DFT results

We ran DFT (r2SCAN) on W$_2$C in I4/mcm and found that its average volume per atom is 11.9 Å3/atom. We ran r2SCAN+rVV10 on InSc$_2$S in R$\bar{3}$m and found that its average volume per atom is 20.6 Å3/atom. When NiSO$_4$ in Cmcm is calculated with r2SCAN+U, the average volume per atom is 10.7 Å3/atom. In the lab, it shows a volume of 10.68 Å³/atom (diffraction). When Cu$_4$Sr$_3$As$_4$ in P$\bar{3}$m1 is calculated with DFT (r2SCAN), the average volume per atom is 21.6 Å3/atom. We ran DFT (r2SCAN) on Al$_4$Ti$_2$C$_5$ in R$\bar{3}$m and found that its average volume per atom is 10.9 Å3/atom. When PrCoSb2 in P4/nmm is calculated with DFT (r2SCAN), the average volume per atom is 24.1 Å3/atom. We ran DFT (r2SCAN) on KBiO2 in C2/c and found that its average volume per atom is 19.1 Å3/atom. When it is measured, the volume is 18.92 Å³/atom (diffraction). We ran DFT (r2SCAN) on W$_3$B$_2$ in P4/mbm and found that its average volume per atom is 11.5 Å3/atom. We ran r2SCAN+rVV10 on SnNaRbTe$_5$ in I4/mcm and found that its average volume per atom is 33.4 Å3/atom. We ran r2SCAN+rVV10 on ZnSbO$_2$Cl in P2$_1$/c (no spin) and found that its average volume per atom is 19.6 Å3/atom. We ran DFT (r2SCAN) on Al$_2$CaO$_4$ in P2$_1$ and found that its average volume per atom is 12.8 Å3/atom. In the lab, Al2CaO4 (P21/c) shows a volume of 12.73 Å³/atom (diffraction). We ran DFT (r2SCAN) on Al$_2$Zr$_3$O in P4$_1$32 and found that its average volume per atom is 16.7 Å3/atom. When Pt$_2$Tl$_2$O$_7$ in Fd$\bar{3}$m is calculated with DFT (r2SCAN), the average volume per atom is 12.0 Å3/atom. When V$_6$Fe$_4$Mg$_3$O$_{24}$ in P1 is calculated with r2SCAN+U, the average volume per atom is 12.6 Å3/atom. We ran DFT (r2SCAN) on Nb$_2$Te in P4/nmm and found that its average volume per atom is 22.2 Å3/atom. When Ge5Te6 in R-3m is calculated with DFT (r2SCAN), the average volume per atom is 27.8 Å3/atom. We ran r2SCAN+rVV10 on chalcopyrite BeSnAs2 in I-42d and found that its average volume per atom is 22.0 Å3/atom. We ran r2SCAN+rVV10 on Ruddlesden–Popper Ti$_2$Dy$_2$O$_5$S$_2$ and found that its average volume per atom is 14.7 Å3/atom. When YBaSi$_4$N$_7$ in P6$_3$mc is calculated with hybrid DFT (HSE06), the average volume per atom is 12.0 Å3/atom. Experimentally, YBaSi4N7 (P63mc) has a volume of 11.84 Å³/atom (diffraction). When Cd$_3$Mg$_2$Se$_5$ in I$\bar{4}$m2 is calculated with hybrid DFT (HSE06), the average volume per atom is 27.9 Å3/atom. When Hf$_5$Ge$_3$ in P6$_3$/mcm is calculated with DFT (PBEsol), the average volume per atom is 18.6 Å3/atom. When Zn$_3$MgO$_4$ in Cm is calculated with r2SCAN+rVV10, the average volume per atom is 11.7 Å3/atom. We ran DFT (r2SCAN) on Y$_2$AsTe in R$\bar{3}$m and found that its average volume per atom is 27.0 Å3/atom. We ran DFT (r2SCAN) on GaFe$_{15}$Ge$_4$ in R$\bar{3}$m and found that its average volume per atom is 11.9 Å3/atom. We ran DFT (r2SCAN) on VRaS$_3$ in Cmc2$_1$ and found that its average volume per atom is 24.3 Å3/atom. When SrCa(O2)2 in C2/m is calculated with r2SCANh, the average volume per atom is 12.9 Å3/atom. We ran r2SCAN+U on V$_2$Zn$_2$CuO$_8$ in P$\bar{1}$ and found that its average volume per atom is 12.2 Å3/atom. When Ga$_4$Rh$_4$Ca$_3$ in I$\bar{4}$3m is calculated with DFT (r2SCAN), the average volume per atom is 19.9 Å3/atom. We ran r2SCAN+rVV10 on AlCd$_2$AgS$_4$ in I$\bar{4}$2m and found that its average volume per atom is 22.9 Å3/atom. We ran DFT (r2SCAN) on SnIrMg$_2$ in P6$_3$/mmc and found that its average volume per atom is 19.2 Å3/atom. We ran DFT (PBEsol) on Sc$_5$O$_7$ in C2/m and found that its average volume per atom is 10.8 Å3/atom. When InCo$_6$Ti$_5$ in Cmmm is calculated with DFT (r2SCAN), the average volume per atom is 13.6 Å3/atom.